Computed values

1. Li7TaO6 (space group R3): r²SCAN+SOC harmonic mean of the directional hole effective masses 1.201 mₑ
2. CdHfP2 (space group R3m), at p = 1 GPa: PBE unit-cell edge length a 4.251 Å, lattice constant c 19.45 Å, density 5.773 g/cm3, mean nearest-neighbor separation 2.477 Å
3. GeSi3 (space group R3m), -3% biaxial strain in the (0001) plane: Tersoff (force field) strain energy per atom 25.09 meV per atom, mean in-plane normal stress in the tension-positive convention -6.696 GPa
4. Sr3Mn2O8 (space group R-3m): PBEsol mean atomic volume 13 Å3/atom
5. ordered Hg0.5Cd0.5Se0.5Te0.5 (space group Pmm2), biaxial ε_∥ = -4.5%, (010) plane: PBEsol+D3(BJ) calculated electronic band gap 0.0 eV
6. AuCu3Sb4 (space group P2/m): PBE mean atomic volume 21 Å3/atom
7. NdZn2Si2 (space group I4/mmm), at p = 2 GPa: SevenNet-l3i5 (machine-learned potential) mean atomic volume 18 Å3/atom
8. Li4TiO4 (space group Cmcm), [001] axis strained uniaxially by -0.5%: PBE+U (remark: doubtful) harmonic mean of the directional hole effective masses 2.634 mₑ
9. ordered Ga0.5Al0.5P0.5As0.5 (space group R3m): MS2 calculated smallest valence-to-conduction band gap at the same k-point 1.703 eV
10. Nb2Si2CGe3 (space group Amm2): PBE mean atomic volume 19 Å3/atom
11. SnPbGe2 (space group Pmn21), -1% biaxial strain in the (001) plane: PET-OMat-S (machine-learned potential) strain energy per atom 1.179 meV per atom, mean in-plane normal stress in the tension-positive convention -0.594 GPa
12. 2H-SnS2 (space group P-3m1), biaxial ε_∥ = -1%, (0001) plane: GW (G₀W₀@PBE) calculated smallest valence-to-conduction band gap at the same k-point 2.741 eV; vs observed: unstrained SnS2 (P-3m1): smallest direct gap = 2.88 eV (optical measurement)
13. YSc2N3 (space group Immm), [100] axis strained uniaxially by +0.5%: HSEsol calculated smallest valence-to-conduction band gap at the same k-point 1.451 eV
14. hexagonal BN, [1-100] axis strained uniaxially by +0.8%: rev-vdW-DF2 unit-cell edge length a 2.524 Å, lattice constant c 6.551 Å, density 2.292 g/cm3, mean nearest-neighbor separation 1.452 Å, minimum first-shell coordination distance d_min of B 1.452 Å, distance from boron to the furthest atom in its first coordination sphere 1.458 Å; vs observed: unstrained BN (hexagonal (h-BN), P63/mmc): a = 2.504, c = 6.66 Å; unstrained BN (hexagonal, P63/mmc): density = 2.27 g/cm³ (theoretical density)
15. Ba2SnGeF12 (space group C2/m): PBEsol mean atomic volume 14 Å3/atom
16. InGa2As2Sb (space group P3m1), +4.5% biaxial strain in the (0001) plane: PBEsol strain perpendicular to the (0001) plane -2.369 %
17. MgCu2VO4 (space group P-6m2), (0001) in-plane biaxial strain of -1.5%, no out-of-plane cell relaxation: AM05+U (remark: doubtful) density of electronic states g(E) within roughly 0.2 eV on either side of the Fermi level 0.105 states/eV per atom
18. CoFe (space group R-3m): PBEsol mean atomic volume 11 Å3/atom; vs observed: CoFe (Pm-3m): volume = 11.66 Å³/atom (diffraction)
19. Fe2ZrSi2 (space group I4/mmm), biaxial ε_∥ = +2.4%, (001) plane: rev-vdW-DF2 mean atomic volume 14 Å3/atom
20. Cd2AsCl (space group P3m1), biaxial ε_∥ = -1.2%, (0001) plane: CHGNet 0.3.0 (machine-learned potential) strain energy per atom 0.986 meV per atom, mean in-plane normal stress in the tension-positive convention -0.422 GPa
21. AuF2, two-dimensional (2D) nanosheet: HSE06 (remark: doubtful: this k-mesh is coarse for a metal) workfunction 6.4 eV
22. GeSi7C8 (space group P3m1): SevenNet-l3i5 (machine-learned potential) formation energy from the elements -0.2 eV/atom
23. MnNbP2 (space group P-3m1): PET-OMat-S (machine-learned potential) formation energy from the elements -0.7 eV/atom
24. PtRhCu2 (space group C2/m): SevenNet-0 (machine-learned potential) mean atomic volume 14 Å3/atom
25. Pb3Si4C3Ge4 (space group R3m): r²SCAN+rVV10 density 6.595 g/cm3, mean nearest-neighbor separation 2.229 Å, unit-cell edge length a 3.341 Å, lattice constant c 82.88 Å, mean radius of the first coordination shell around the lead site 3.024 Å
26. MgY4ScOs2 (space group R-3m): LDA (remark: doubtful: it includes the strain energy of another functional's geometry) formation energy from the elements -0.1 eV/atom
27. La3InB (space group Pm-3m): PBEsol mean atomic volume 29 Å3/atom
28. Te2MoO9 (space group P4/mmm): PET-OMat-S (machine-learned potential) stiffness matrix element C44 73.51 GPa, ν_VRH 0.184, longitudinal sound speed in the polycrystalline material 8.160 km s⁻¹, polycrystalline transverse sound velocity 5.077 km s⁻¹, θ_D from elastic constants 692.1 K
29. BaLaScO4 (space group I4mm): PBEsol calculated electronic band gap 2.9 eV
30. rutile-type SiO2, [100] axis strained uniaxially by +3%: PBEsol static relative permittivity 11; vs observed: unstrained SiO2 (amorphous, fused quartz): static permittivity = 3.78 (at 1 kHz)
31. AgCu2In (space group P3m1): PET-MAD-S 1.6 (machine-learned potential) (remark: without LO-TO splitting) highest phonon wavenumber at q = 0 (without LO–TO splitting) 184 cm⁻¹
32. ordered Ge0.125Sn0.875 (space group P-43m), [110] axis strained uniaxially by +0.8%: PET-OMat-S (machine-learned potential) mean atomic volume 35 Å3/atom